Q: What does HSE give for Ba11F4Se6Te3 (space group R-3m, rhombohedral)?
A: The calculated minimum vertical gap between the valence and conduction bands is 2.51 eV.

Q: What does HSE give for delta-lithium aluminium oxide?
A: The calculated minimum vertical gap between the valence and conduction bands is 8.33 eV.

Q: What does HSE give for RhBO3 (space group R-3c)?
A: The calculated minimum vertical gap between the valence and conduction bands is 3.23 eV.

Q: What does HSE give for Sr2ZnO2Cl2 (space group I4/mmm)?
A: The calculated minimum vertical gap between the valence and conduction bands is 5.07 eV.

Q: What does r²SCAN give for CsF6NiRb (space group F-43m, cubic)?
A: The calculated minimum vertical gap between the valence and conduction bands is 2.63 eV.

Q: What does HSE give for zinc hexathiohypodiphosphate (space group C2/m, monoclinic)?
A: The calculated minimum vertical gap between the valence and conduction bands is 3.58 eV.

Task: estimate the HSE result for Cl6Li2Pb (space group P-31m, trigonal).
Answer: calculated minimum vertical gap between the valence and conduction bands 1.95 eV

Experiment gives Sr2SnO4 (Cmce) an optical gap of 4.6 eV (roughly, at an unstated temperature, by optical absorption).
Q: What does r²SCAN give for distrontium stannate (space group Pbam, orthorhombic)?
A: The calculated minimum vertical gap between the valence and conduction bands is 3.22 eV.